First-principles data

| formula | space group | case | experiment | method | remark | result |
|---|---|---|---|---|---|---|
| orthorhombic Ca₂SnO₄ (calcium orthostannate) | No. 55 | - | band gap = 5.05 eV | optB88-vdW | - | calculated widest gap near the Fermi level 2.997 eV; calculated gap between filled and empty levels 2.997 eV |
| monoclinic Y₂Cr₂CSi₂(100) surface | No. 12 | 4.3 Å thick layer | - | PBEsol | - | work function 3.7 eV |
| trigonal ordered Mg₀.₂₅Zn₀.₇₅Te(112̄0) surface | No. 156 | 4.3 Å thick layer | - | r2SCAN+rVV10 | doubtful: it includes the strain energy of another functional's geometry | surface energy 0.3 J/m² |
| ZrO2 | Pbcn | - | ZrO2 (P21/c): bulk modulus = 159 GPa (powder, 298 K, synchrotron X-ray diffraction under hydrostatic pressure) | r2SCAN | - | bulk modulus 143 GPa |
| tetragonal LaRhGa₃ | No. 107 | - | - | PBEsol | - | density of states within about 0.2 eV of the Fermi level 0.598 states/eV per atom; shear modulus (Hill average) 30.36 GPa; Young's modulus (Hill average) 82.31 GPa; elastic constant C11 132.1 GPa; elastic constant C12 58.38 GPa; elastic constant C13 85.65 GPa |
| monoclinic Ru₂Co₂NiSi₁₀ | No. 12 | - | - | PET-OMat-S (machine-learned potential) | - | bulk modulus 156 GPa |
| rhombohedral MgCd₅Se₆ | No. 146 | tellurium at the selenium position (site 2 of 4), 1 out of 12 | - | r2SCAN | - | substitution energy 0.5 eV |
| tetragonal Hf₄PtPd | No. 123 | aluminum at the platinum position, 1 out of 4 | - | mTASK | - | density of states within about 0.4 eV of the Fermi level 0.516 states/eV per atom |
| monoclinic RhTeCl | No. 12 | sheet, 2-layer stack | - | rVV10 | - | hole mass (harmonic mean over directions) 2.342 m_e |
| thenardite-type cadmium orthosilicate | - | neutral cadmium-on-silicon antisite defect, cell size N_atoms = 28 | - | rev-vdW-DF2 | - | net spin moment of the cell 1.995 μB; largest spin moment on one atom 0.251 μB |
| LiCaSi2 | Pnma | Mg substituting for Li, 25% Mg | - | r2SCAN | - | density of states within about 0.4 eV of the Fermi level 0.234 states/eV per atom |
| tetragonal YPd₂Ge₂(100) surface | No. 139 | 4.2 Å thick layer | - | PBEsol | doubtful | density of states within about 0.2 eV of the Fermi level 0.611 states/eV per atom |
| tetragonal MgLa₂Cu₃Zn₄ | No. 115 | neutral copper vacancy (8-fold site), cell size N_atoms = 30 | - | r2SCAN | doubtful: the cells may differ in a second way, such as a distortion that only some of them made, so their differences needn't come from the stated change | density of states within about 0.4 eV of the Fermi level 0.666 states/eV per atom |
| tetragonal In₂SnS(110) surface | No. 122 | 6.6 Å thick layer | - | r2SCAN+D3(BJ)-ATM | - | electron affinity 4.1 eV |
| trigonal PdNiAuIn₂ | No. 156 | neutral gold-on-nickel antisite defect (next to 1 Au, 7 In and 3 Ni), 30-site supercell, all Δμ = 0 relative to the elemental phases | - | BEEF-vdW | doubtful: it includes the strain energy of another functional's geometry | formation energy 0.3 eV |
| tetragonal WTi₃C₄(100) surface | No. 139 | 10.7 Å thick layer | - | PBEsol | - | work function 3.9 eV |